PET-OMAD-S (machine-learned potential) run on trigonal strontium magnesium copper antimonide (SrMgCuSb2) (P3m1) finished: C44 = 20.82 GPa, isotropic Poisson ratio (VRH) = 0.361, longitudinal wave velocity of the polycrystalline aggregate = 3.496 km/s, polycrystalline transverse sound velocity = 1.629 km/s, θ_D from the mean sound velocity = 182.8 K
rev-vdW-DF2 run on rhombohedral iron(II) chloride (FeCl2) (R-3m), two-dimensional crystal, 3L finished: average nearest-neighbor distance ⟨d_NN⟩ = 2.449 Å, vertical distance between the top and bottom atoms = 14.63 Å, average interlayer spacing = 5.901 Å
GGA-PBE run on trigonal ordered Al0.25Ga0.75N (P3m1), sulfur substituting for nitrogen (S_N) (site 4 of 4), substitution level 1/16 (remark: doubtful: it includes the strain energy of another functional's geometry) finished: ΔE_sub = 2.36 eV
GGA-PBE run on orthorhombic intermetallic TiPdCdZn (Pmm2), aluminum substituting for zinc (Al_Zn), 12.5% Al substitution finished: electronic density of states near the Fermi level (within about 0.4 eV) = 0.742 states/eV per atom
GGA-PBEsol run on monoclinic scandium aluminum indium nitride (ScAl2In3N6) (Cm) finished: mean separation ⟨d⟩ between scandium and its 4 closest neighbors = 2.123 Å, mean separation ⟨d⟩ between aluminum and its 4 closest neighbors = 1.937 Å
DFT-LDA run on Mo4SeS5Te2, sheet finished: ΔE_f = -0.79 eV per atom
AM05 run on trigonal yttrium oxyselenide (Y2O2Se) (P-3m1), neutral copper interstitial defect (Cu_i), 30-atom supercell, referenced to the pure elements (remark: doubtful: it includes the strain energy of another functional's geometry) finished: formation energy = 2.58 eV
r2SCAN meta-GGA run on (11-20)-oriented rhombohedral InB3P2Sb2 surface (R3m), thickness t = 7.4 Å finished: electron affinity (EA) = 4.35 eV
HSE06@PBE run on tetragonal lanthanum oxyiodide (LaOI) (P4/nmm), two-dimensional crystal, 1L nanosheet finished: computed lowest direct bandgap = 5.406 eV [expt.: bulk LaOI (P4/nmm): optical gap = 4.82 eV (powder, diffuse reflectance edge)]
PET-OMat-S (machine-learned potential) run on rhombohedral platinum bismuth antimonide (Pt4Bi7Sb) (R3) finished: polycrystalline transverse sound velocity = 1.347 km/s, θ_D from the mean sound velocity = 152.1 K
GGA-PBE run on monoclinic magnesium zinc oxide (MgZn5O6) (Cm) finished: lattice constant a = 17.06 Å, unit-cell parameter b = 3.294 Å, lattice constant c = 5.281 Å
WC run on rock-salt lead(II) telluride finished: volume per atom = 33.3 Å³ per atom [expt.: volume = 33.60 Å³/atom (diffraction)]
GGA-PBE run on WMoGe2Si2, (100)-oriented film, thickness: approx. 8 Å, indexing: ordered cell, substitution: V for outermost Ge finished: work function φ = 3.99 eV
r2SCAN meta-GGA run on tetragonal hafnium tantalum boride (HfTaB2) (P4/mmm), (110) facet, thickness t = 9.3 Å finished: electronic density of states near the Fermi level (within about 0.2 eV) = 0.541 states/eV per atom
DFT-LDA run on tetragonal BST50 (BaSrTi2O6) (P4mm), neutral barium vacancy (V_Ba), cell size N_atoms = 40 (remark: doubtful: the moment doesn't fit the electron count, so bands are partly filled on this k-mesh) finished: computed widest DOS gap near the Fermi level E_F = 1.836 eV, computed ε(lowest unoccupied) − ε(highest occupied) = 0.000 eV [expt.: Ba0.5Sr0.5TiO3 (alloy, Pm-3m): optical gap = 3.2 eV (film, spin-coated at 8000 rpm on Si, annealed at 850 C, Tauc plot from reflectance)]
PBE+D3(BJ) run on TaNbCl8 (C2) finished: ΔE_f = -1.43 eV per atom